DFT (PBE) run on open-framework Si (Si24), V_Si× defect (site 2 of 3), 36-atom supercell finished: mean radial displacement of the defect's first coordination shell (positive outward) = -0.120 Å, maximum displacement of a host atom from its unrelaxed position = 0.230 Å
PET-MAD-S 1.6 (machine-learned potential) run on NaTl (Fd-3m) finished: V/N = 26.3 Å³/atom; vs expt.: volume 25.97 Å³/atom (diffraction)
HSEsol run on monoclinic PtHfSSe3 (Cm), 2D slab, thickness of 2 layers finished: theoretical band gap = 1.15 eV
optB88-vdW run on La2PI2 (P-3m1), sheet, 1 layer finished: near-Fermi-level density of states (DOS, window half-width ≈ 0.2 eV) = 0.361 states/eV per atom
PBE+D3(BJ) run on trigonal Pt3SSe5 (P3m1), Sb_S defect, 1 out of 4 finished: length of lattice vector a = 3.756 Å, lattice constant c = 14.50 Å, average bond length at the dopant site (3 nearest neighbors) = 2.650 Å, change in average atomic volume = 1.879 %
DFT (PBE) run on GeSiO4 (Cmmm), (100) surface, 15.3 Å film finished: ionization energy = 7.93 eV
DFT (r2SCAN) run on tetragonal SiS2 (I-42d) finished: theoretical band gap = 3.65 eV
WC run on TiNbO4 (I-4m2) finished: net spin moment = 0.09 μ_B/atom
DFT (PBEsol) run on SiGe (P-3m1), (11-20) surface, 9.9 Å film, hydrogen-capped (remark: doubtful: it includes the strain energy of another functional's geometry) finished: E_surf with the bulk solid and H2 molecules as reference states = 0.251 J m-2
DFT (r2SCAN) run on orthorhombic Pb5S4Se (Immm) (remark: doubtful: it includes the strain energy of another functional's geometry) finished: E_form = -0.69 eV per atom
PBE+D3 run on trigonal GaInAs2(11-20) surface (P3m1), 8.4 Å thick film (remark: doubtful: it includes the strain energy of another functional's geometry) finished: surface energy γ = 0.56 J m-2
DFT (r2SCAN) run on EuO, (110) film, about 9 Å thick, with Y for the outermost Eu finished: net spin moment = 2.29 μ_B/atom
DFT (PBEsol) run on monoclinic NiPtTi2Si2 (P21/m) finished: near-Fermi-level density of states (DOS, window half-width ≈ 0.4 eV) = 0.515 states/eV per atom
TPSS run on wurtzite AlN (P63mc), (10-10) surface, 5.4 Å film finished: theoretical direct gap Eg,dir = 2.837 eV; vs expt.: bulk AlN (adamantine, P63mc): band gap 6.2 eV (300 K)
DFT (r2SCAN) run on rhombohedral SiSn (R3m), Bi_Sn defect (next to 4 Sn), 1 out of 16 (remark: doubtful: it includes the strain energy of another functional's geometry) finished: substitution energy = 0.67 eV
DFT (PBEsol) run on PdTe2, (10-10) thin film, thickness ~11 Å, S replacing the outermost Te atoms finished: near-Fermi-level density of states (DOS, window half-width ≈ 0.2 eV) = 0.417 states/eV per atom
DFT (PBE) run on NaSc3HgSb2As2 (Cmm2) finished: V/N = 30.5 Å³/atom
hybrid DFT (HSE06) run on tetragonal LiNaCl2(1 1 0) surface (P4/mmm), 13.4 Å thick film finished: EA = 1.10 eV
SevenNet-0 (machine-learned potential) run on cubic TiSc3N4 (Pm-3m) finished: vt (polycrystal) = 4.720 km/s, Debye characteristic temperature from elastic data = 705.0 K
DFT (PBE) run on TiSiC2 (P3m1), (11-20) surface, 9.7 Å film finished: theoretical band gap = 0.95 eV
DFT (PBEsol) run on ZrWN2 (P-6m2), neutral N vacancy (next to 3 W and 2 Zr), 32-atom cell, from the pure elements finished: energy of formation = 1.71 eV
DFT (PBEsol) run on Ni2Ge (P63/mmc), (11-20) surface, 4.0 Å film finished: near-Fermi-level density of states (DOS, window half-width ≈ 0.2 eV) = 1.054 states/eV per atom
PBE+D3(BJ) run on 1T-PtSe2 (P-3m1), F_i× defect, 27-atom supercell finished: maximum displacement of a host atom from its unrelaxed position = 0.178 Å
DFT-LDA run on monoclinic AlCuAg2(0 1 0) surface (Cm), 8.9 Å thick film finished: work function = 4.09 eV
PET-OMat-S (machine-learned potential) run on orthorhombic AgCa(1 0 0) surface (Cmcm), 6.2 Å thick film finished: surface energy γ = 0.59 J m-2
PBE+D3(BJ) run on BiSbSeTe2 (P2/m), sheet, 1 layer finished: CBM effective mass = 0.10 mₑ
DFT (PBE) run on tetragonal Pt2LaGeSi(1 0 0) surface (P4/nmm), 8.7 Å thick film finished: theoretical band gap = 0.00 eV
DFT (PBEsol) run on hexagonal CrN(11-20) surface (P-6m2), 4.0 Å thick film (remark: doubtful) finished: nearest-neighbor distance averaged over all atoms = 1.904 Å, distance between the top and bottom atomic planes of the slab = 2.542 Å, minimum atomic pair distance r_min = 1.871 Å
DFT (PBEsol) run on orthorhombic VScGe4 (F222) finished: E_form = -0.38 eV per atom
DFT (r2SCAN) run on Nb2CSn MAX phase finished: near-Fermi-level density of states (DOS, window half-width ≈ 0.4 eV) = 0.456 states/eV per atom
DFT-LDA run on Hf (P6/mmm) finished: length of lattice vector a = 4.860 Å, lattice constant c = 3.032 Å, mass density = 14.34 g/cm3, nearest-neighbor distance averaged over all atoms = 2.881 Å, minimum atomic pair distance r_min = 2.806 Å; vs expt.: Hf (hcp, P63/mmc): density 13.29 g/cm³ (293 K)
HSE06@PBE run on PbSn3O4, V_Sn× defect (site 2 of 2) in a sheet, 32-atom supercell (remark: doubtful) finished: ionization energy = 5.87 eV